PET-MAD-S 1.6 (machine-learned potential) run on Pt4PdAu (P4/mmm) finished: V/N = 15.7 A^3/atom
PET-OMAD-S (machine-learned potential) run on orthorhombic Ag2Se (No. 62) finished: V/N = 19.4 A^3/atom; vs measured: Ag2Se (P212121): volume = 19.80 Å³/atom (diffraction)
Stillinger-Weber (force field) run on triclinic Cd6Zn4SeSTe8 (No. 1) finished: V/N = 30.0 A^3/atom
MACE-MPA-0 (machine-learned potential) run on hexagonal AgYbGe (No. 189) finished: V/N = 21.4 A^3/atom; vs measured: volume = 19.81 Å³/atom (diffraction)
HSE06 run on monoclinic WNb2Si3Ge3 (No. 5) finished: V/N = 14.8 A^3/atom
HSEsol run on tetragonal GaInLiNaS4 (No. 82) finished: V/N = 22.9 A^3/atom
r2SCAN run on orthorhombic In3AlNPAs2 (No. 25) finished: V/N = 22.7 A^3/atom
EAM (force field) run on tetragonal Ag3CoTi4 (No. 123) (remark: doubtful: it relaxed to a cell whose proportions differ from the given one's by over 8%) finished: V/N = 16.9 A^3/atom
MACE-MPA-0 (machine-learned potential) run on tetragonal AgNi3Rh2Al2 (No. 115) finished: V/N = 13.3 A^3/atom
PBEsol run on tetragonal SnZnCs2Se4 (No. 121) finished: V/N = 31.1 A^3/atom
SevenNet-0 (machine-learned potential) run on rhombohedral NiCu3AuZr (No. 160) finished: V/N = 14.0 A^3/atom
PET-OMAD-S (machine-learned potential) run on triclinic CdAg2SiSeTe3 (No. 1) finished: V/N = 29.2 A^3/atom
LDA run on tetragonal Ga4ZnLiCo6 (No. 139) finished: V/N = 11.0 A^3/atom
PET-OMat-S (machine-learned potential) run on tetragonal InPtY2 (No. 123) finished: V/N = 24.1 A^3/atom
HSE06 run on Cs2PoI6 (Fm-3m) finished: V/N = 49.0 A^3/atom; vs measured: volume = 45.52 Å³/atom (diffraction)
HSE06 run on Ta2CuPtPd12 (I4/mmm) finished: V/N = 14.9 A^3/atom
PET-MAD-S 1.6 (machine-learned potential) run on tetragonal CdAgRbSe2 (No. 119) finished: V/N = 27.6 A^3/atom
r2SCAN run on orthorhombic CuAu3Ag3 (No. 44) finished: V/N = 16.6 A^3/atom
PBEsol run on PbHfO3 (Ima2) finished: V/N = 14.9 A^3/atom; vs measured: PbHfO3 (Pbam): volume = 14.10 Å³/atom (100 K, diffraction)
PET-OMat-S (machine-learned potential) run on monoclinic NiCoPdPt3Si6 (No. 6) finished: V/N = 13.7 A^3/atom
PET-OMAD-S (machine-learned potential) run on monoclinic SnGaMg2Sr2 (No. 11) finished: V/N = 28.3 A^3/atom
HSE06 run on monoclinic MnAgO4 (No. 14) finished: V/N = 15.1 A^3/atom; vs measured: volume = 13.95 Å³/atom (diffraction)
Tersoff (force field) run on monoclinic Si2C (No. 10) (remark: doubtful: it relaxed to a cell whose proportions differ from the given one's by over 8%) finished: V/N = 12.8 A^3/atom
EAM (force field) run on triclinic Ni3Co3Fe2 (No. 2) finished: V/N = 11.1 A^3/atom